Simulation summary

As measured, unstrained AlSb (sphalerite, F-43m) has a smallest direct gap of 2.38 eV. According to DFT-HSE06, zinc-blende AlSb (shear strain of +0.75% between the [110] and [001] directions) has a theoretical smallest direct gap of 2.231 eV, an energy relative to the unstrained cell of 0.213 meV/atom and a shear stress of 0.310 GPa.
According to MACE-MPA-0 (machine-learned potential), KNa2PO3S (Cm) has a bulk modulus of 37 GPa.
At the DFT-PBEsol level, Lu3C (Immm) (fixed Y3C cell) (remark: without LO-TO splitting) shows a highest zone-center phonon of 385 cm⁻¹.
According to r²SCAN-L, ScInGaAl3P6 (P3) has a theoretical band gap of 1.94 eV.
According to DFT-PBEsol, HfZrCS (R3m) has a formation energy of -1.46 eV per atom.
Measurements on HfO2 (monoclinic, P21/c) find a refractive index of 1.88 (film, at 630 nm, sputtered 120 min, 410 nm thick, spectrophotometry). Measurements on unstrained HfO2 (phase not stated) find an electronic permittivity of 4 (refractive index squared). According to DFT-r2SCAN, baddeleyite-type HfO2 (shear strain of +1.5% between the [100] and [010] directions) has a lowest optical phonon at the zone centre (negative if imaginary) of 112.0 cm⁻¹, a mean electronic relative permittivity of 4.541 and a long-wavelength refractive index (mean over directions) of 2.131.
As measured, KTlO (C2/m) has a volume of 23.41 Å³/atom (diffraction). According to r²SCAN+D3(BJ), KTlO (R-3m) has a volume of 22.6 Å³ per atom.
At the DFT-r2SCAN level, TaNb2N3 (P4/mmm) shows a density of states within about 0.4 eV of the Fermi level of 0.651 states/eV per atom and a highest zone-centre vibration of the computed cell of 673.9 cm⁻¹.